With DFT-PBE, we obtain for tetragonal calcium carbide a volume of 16 Å^3/atom. In the lab, CaC2 (P-1) shows a volume of 16.32 Å³/atom (diffraction).

Calculations on thallium (No. 194) with DFT-PBEsol yield a volume of 29 Å^3/atom. Experimentally, it has a volume of 28.04 Å³/atom (5 K, diffraction).

Calculations on NaNCO (No. 160) (at 2.5 GPa) with DFT-PBEsol yield a volume of 13 Å^3/atom. In experiments on NaNCO (R3m) at ambient pressure, the volume is 13.93 Å³/atom (diffraction).

Calculations on scandium aluminum nitride (ScAlN₂) (No. 123) (+1.2% uniaxial strain along [110]) with DFT (LDA) yield a volume of 10 Å^3/atom.

With DFT-PBE, we obtain for intermetallic KNa (No. 221) a volume of 54 Å^3/atom.

With DFT (LDA), we obtain for KAs₄O₆I (No. 191) a volume of 17 Å^3/atom. When it is measured, the volume is 18.45 Å³/atom (diffraction).

Calculations on alpha-calcium with DFT (LDA) yield a volume of 38 Å^3/atom. In experiments on it, the volume is 43.63 Å³/atom (299 K, diffraction).

Calculations on HfZrCN (No. 156) with MACE-MPA-0 (machine-learned potential) yield a volume of 12 Å^3/atom.

Calculations on ZrTi3N4 (Pm-3m) with DFT-PBEsol yield a volume of 10 Å^3/atom.

Calculations on lithium nickel hydride (LiNiH₂) (No. 123) with PET-OMAD-S (machine-learned potential) yield a volume of 6 Å^3/atom.

Calculations on intermetallic BaSrAl₈ (No. 65) with PET-OMAD-S (machine-learned potential) yield a volume of 22 Å^3/atom.

Calculations on lonsdaleite silicon (+3% biaxial strain in the (0001) plane) with DFT-PBE yield a volume of 21 Å^3/atom. In experiments on unstrained Si (Fd-3m), the volume is 20.02 Å³/atom (298 K, diffraction).

With EAM (force field), we obtain for intermetallic Mg₄Ag₃Au (No. 229) a volume of 20 Å^3/atom.

With DFT (LDA), we obtain for γ''-NbNi3 (I4/mmm) a volume of 12 Å^3/atom. In experiments on NbNi3 (I4/mmm), the volume is 12.14 Å³/atom (diffraction).

Calculations on indium nitride (at 1.5 GPa) with GFN1-xTB (tight binding) yield a volume of 17 Å^3/atom. When InN (P63mc) at ambient pressure is measured, the volume is 15.39 Å³/atom (diffraction).

Calculations on sodium iodide (No. 225) (at 1 GPa) with PET-OMAD-S (machine-learned potential) yield a volume of 31 Å^3/atom. Experiment gives NaI (Fm-3m) at ambient pressure a volume of 33.90 Å³/atom (diffraction).